Simulation summary

Ga4Fe3Sc2 [Cmc2_1] | DFT (r2SCAN) | formation energy -0.31 eV per atom
OsLuSr2O6 [P2_1/c] | DFT (r2SCAN) | density 7.86 g/cm³ | energy above competing phases -73 meV/atom | cohesive energy 6.07 eV/atom
Al3Fe4Si [I4/mmm] | DFT (r2SCAN) | shear modulus 78 GPa | Young's modulus 187 GPa
Na5IO6 [C2/m] | DFT (r2SCAN) | formation energy -1.46 eV per atom
Ge3Se4 [C2/m] | r²SCAN+rVV10 | computed band gap 0.00 eV
PbPdZr(11-24) surface [P6_3/mmc] | DFT (r2SCAN) (remark: perhaps lowered by a distortion) | surface energy 1.12 J/m²
ZnCuAgGeTe4(110) surface [I-4] | r²SCAN+rVV10 | surface energy 0.49 J/m²
Fe7Mn6 [C2/m] | DFT (r2SCAN) | magnetic moment 0.00 μB per atom
VSnO4 [Cmmm] | hybrid DFT (HSE06) | computed band gap 2.76 eV
SnGe3Te4 [R3m] | r²SCAN+rVV10 | shear modulus 24 GPa | Young's modulus 59 GPa; vs measured: SnGe3Te4 (alloy, R3m): shear modulus 16.5 GPa (resonant ultrasound spectroscopy at room temperature), Young's modulus 42.9 GPa (resonant ultrasound spectroscopy at room temperature)
TiWN2 [P4/mmm] | DFT (r2SCAN) | bulk modulus 342 GPa
Co2GaSn [Fm-3m], (210) surface | DFT (r2SCAN) | work function 4.40 eV